Task: estimate the DFT (r2SCAN) result for a neutral V<sub>Pd</sub> center (site 1 of 2) in Pd<sub>2</sub>Ni<sub>12</sub>Ge<sub>7</sub> in P-6, #174 (42-atom cell).
Answer: density of states within about 0.4 eV of the Fermi energy 0.427 states/eV per atom

Task: estimate the hybrid DFT (HSE06) result for Ta substituting for Hf (next to 3 N) in Hf3Zr3CN3 in Cm (1 in 9).
Answer: density of states within about 0.4 eV of the Fermi energy 0.305 states/eV per atom

Q: What does r2SCAN+D3(BJ)-ATM+SOC give for A15 Mo3Sn in Pm-3n?
A: The density of states within about 0.4 eV of the Fermi energy is 0.551 states/eV per atom.

Q: What does DFT (LDA) give for Ti6Pt7Al16 in Fm-3m?
A: The density of states within about 0.4 eV of the Fermi energy is 0.342 states/eV per atom.

Experimentally, Ba2CoWO6 (Fm-3m) has an ordered moment of 2 μB (for Co, at 2 K, by neutron diffraction, on a powder).
Q: What does DFT (r2SCAN) give for Ba2CoWO6 in Fm-3m?
A: The density of states within about 0.4 eV of the Fermi energy is 0.322 states/eV per atom, the spin polarisation near the Fermi level is -99.89 % and the largest on-site spin moment is 2.696 Bohr magnetons.

Q: What does BEEF-vdW give for a neutral Ag<sub>Ir</sub> center in La<sub>2</sub>IrAgZn in P-1, #2 (30-atom cell)?
A: The density of states within about 0.4 eV of the Fermi energy is 0.770 states/eV per atom.

Task: estimate the HSEsol result for a Sn<sub>In</sub> center (9-fold site) in La<sub>3</sub>NiIn<sub>5</sub> in P31m, #157 (1 in 15).
Answer: density of states within about 0.4 eV of the Fermi energy 0.381 states/eV per atom

Q: What does AM05 give for a neutral V<sub>Ti</sub> center in TiNi<sub>2</sub>Al in P6<sub>3</sub>/mmc, #194 (32-atom cell)?
A: The density of states within about 0.4 eV of the Fermi energy is 0.747 states/eV per atom.

Q: What does DFT (r2SCAN) give for a neutral Ni-on-Se antisite in Ni3Bi2Se2 in I213 (28-atom cell)?
A: The density of states within about 0.4 eV of the Fermi energy is 0.457 states/eV per atom.

Q: What does MS-PBEl give for a neutral Ba<sub>i</sub> center in Ba<sub>2</sub>Pt<sub>6</sub>BSb in R-3m, #166 (30-atom cell)?
A: The density of states within about 0.4 eV of the Fermi energy is 0.379 states/eV per atom.

Q: What does SG4 give for Ag<sub>2</sub>GaGeTe<sub>4</sub> in I-4, #82?
A: The density of states within about 0.4 eV of the Fermi energy is 0.316 states/eV per atom.

Task: estimate the DFT (r2SCAN) result for a neutral V<sub>Sb</sub> center in SrScSb in I4/mmm, #139 (30-atom cell).
Answer: density of states within about 0.4 eV of the Fermi energy 1.083 states/eV per atom